formula  symmetry  system  experiment  theory  result
kyanite (Al2SiO5)  P-1  -  refractive index = 1.723 (kyanite, at 589 nm, mean over optical directions)  G0W0+BSE  BSE refractive index at 589 nm 1.694
B4PNSb2  Pmm2  -  -  r²SCAN  ΔE$_f$ 0.40 eV per atom
Hf5Pd  Cmmm  -0.5% uniaxial strain along [100]  -  PET-OMAD-S (machine-learned potential)  cell volume per atom 20.2 Å3/atom
hexagonal U$_3$O$_8$  -  Amm2 starting geometry  U3O8 (C222): volume = 15.08 Å³/atom (diffraction)  GGA-PBEsol  cell volume per atom 14.8 Å3/atom
beta-Mn$_2$V$_2$O$_7$  -  -1.6% (001) biaxial strain  -  HSE  net spin moment 0.91 μB/atom
NbRh$_2$Cu$_3$Al$_2$  P3m1  -  -  SevenNet-0 (machine-learned potential)  single-crystal elastic constant C44 25.92 GPa; ν$_{VRH}$ 0.431; polycrystalline longitudinal sound velocity 5.194 km s⁻¹; aggregate shear-wave velocity V$_S$ 1.808 km s⁻¹; θ$_D$^el 249.8 K
Mo$_2$Ni$_7$  C2/m  -  -  r²SCAN  calculated band gap E$_g$ 0.00 eV
Hf$_2$AuNiCu$_2$In$_2$  P$\bar{4}$m2  -  -  HSE12s+SOC  cell volume per atom 16.7 Å3/atom
H$_6$SeSBr$_2$  R3m  -0.5% (0001) biaxial strain  -  rev-vdW-DF2  elastic strain energy 0.082 meV/atom; mean in-plane stress (negative in compression) -0.151 GPa
V$_4$CrIr$_5$  P4/mmm  -  -  r²SCAN  ΔE$_f$ -0.46 eV per atom
ordered Ba$_{0.5}$Sr$_{0.5}$PbSe$_2$  P2/m  -  -  r²SCAN  D$_{calc}$ 6.246 g/cm³; nearest-neighbor distance averaged over all atoms 3.136 angstrom; lattice constant a 7.747 angstrom; cell parameter along the b axis 4.479 angstrom; c lattice constant 7.763 angstrom; angle between the a and c axes of the conventional cell 109.5 °
Mn$_2$O$_3$  R$\bar{3}$  -2% (0001) biaxial strain  unstrained Mn2O3 (ζ, perovskite, P-1): band gap = 0.45 eV (direct)  HSE  calculated band gap E$_g$ 0.19 eV
Au$_5$NiBi  P4/mmm  -  -  PET-OMat-S (machine-learned potential)  ΔE$_f$ 0.07 eV per atom
Cd$_3$BN$_3$  P4/mmm  -  -  r²SCAN  cell volume per atom 13.6 Å3/atom
K2NiF4-type Sr$_2$SnO$_4$  I4/mmm  3 GPa  Sr2SnO4 (K2MgF4 type, I4/mmm) at ambient pressure: a = 4.037, c = 12.53 Å  HSE  lattice constant a 4.026 angstrom; c lattice constant 12.54 angstrom; D$_{calc}$ 5.851 g/cm³; nearest-neighbor distance averaged over all atoms 2.129 angstrom; smallest first-neighbour distance of strontium 2.380 angstrom; largest Sr–ligand distance in the first coordination shell 2.380 angstrom
YPd5Al4  P4/mmm  -0.75% uniaxial strain along [100]  -  r²SCAN  c lattice constant 16.02 angstrom; D$_{calc}$ 7.850 g/cm³; nearest-neighbor distance averaged over all atoms 2.665 angstrom; smallest first-neighbour distance of palladium 2.601 angstrom; largest Pd–ligand distance in the first coordination shell 3.119 angstrom